Sn3Si5GeC3 (Cm), -1.5% biaxial strain in the (001) plane | DFT-HSE06 | volume per atom 17.7 Å³ per atom
Ta$_{2}$O$_{5}$ (tantalum oxide) (Cmmm), pressurized to 6 GPa | DFT-PBEsol | volume per atom 13.5 Å³ per atom [lab value: Ta2O5 (Pmmm) at ambient pressure: volume = 12.73 Å³/atom (diffraction)]
CsAg$_{2}$RhF$_{6}$ (cesium silver rhodium fluoride) (R$\bar{3}$), +0.8% uniaxial strain parallel to [11$\bar{2}$0] | PET-OMat-S (machine-learned potential) | volume per atom 18.5 Å³ per atom
zinc-blende BeS, -2% isotropic strain within the (110) plane | DFT-r2SCAN | volume per atom 14.0 Å³ per atom
Li$_{2}$Sr$_{2}$PBi (P$\bar{6}$m2) | DFT-r2SCAN | volume per atom 25.8 Å³ per atom
intermetallic Cu$_{3}$Al$_{5}$ (Fmm2) | PET-OMAD-S (machine-learned potential) | volume per atom 13.9 Å³ per atom
A15 Nb$_{3}$Sn (Pm$\bar{3}$n), -2% uniaxial strain parallel to [111] | DFT-HSE06 | volume per atom 18.5 Å³ per atom [lab value: unstrained Nb3Sn (Pm-3n): volume = 18.64 Å³/atom (diffraction)]
BAlAs$_{2}$ (Pmm2), +3% isotropic strain within the (001) plane | DFT-PBEsol | volume per atom 18.4 Å³ per atom
Ag2CdGeS4 (I-42m), +2% uniaxial strain along [100] | DFT-r2SCAN | volume per atom 23.1 Å³ per atom
HgGaBr4 (P-1) | r2SCAN+D3(BJ) | volume per atom 31.3 Å³ per atom
B$_{2}$NP (I$\bar{4}$2d), +2% uniaxial strain parallel to [100] | DFT-PBEsol | volume per atom 8.6 Å³ per atom
ordered MgHf$_{0.5}$Zr$_{1.5}$In$_{3}$ (I4mm), pressurized to 1.5 GPa | DFT-PBEsol | volume per atom 21.0 Å³ per atom
intermetallic TiNi$_{5}$Al$_{4}$ (P4/mmm) | DFT-HSE06 | volume per atom 12.1 Å³ per atom
Sn2ZrS3Se3 (P3m1), at 1 GPa | rVV10 | volume per atom 24.4 Å³ per atom
AgMnO$_{2}$ (silver manganese oxide) (C2/m) | DFT-PBEsol (remark: not the ground state) | volume per atom 12.2 Å³ per atom
CaRhAl$_{4}$Si$_{2}$ (calcium rhodium aluminum silicide) (P4/mmm) | MS2 | volume per atom 17.7 Å³ per atom